First-principles data

* GdBiNb2O8 (C2): r²SCAN average volume per atom 13 Å³ per atom
* CuMn₂PN₄ (#121): r²SCAN average volume per atom 11 Å³ per atom
* Fe₂CoPt (#123): r²SCAN average volume per atom 13 Å³ per atom
* Cs2MgHgF6 (Fm-3m): r²SCAN average volume per atom 17 Å³ per atom
* KClO3 (Pnma): r²SCAN average volume per atom 17 Å³ per atom [expt.: volume 17.35 Å³/atom (296 K, diffraction)]
* cubic Laves phase YbIr₂: r²SCAN average volume per atom 18 Å³ per atom [expt.: volume 17.37 Å³/atom (diffraction)]
* Eu₂GaTaO₆ (#14): GGA-PBE average volume per atom 12 Å³ per atom
* Cs₃SbO₄ (#217): r²SCAN average volume per atom 26 Å³ per atom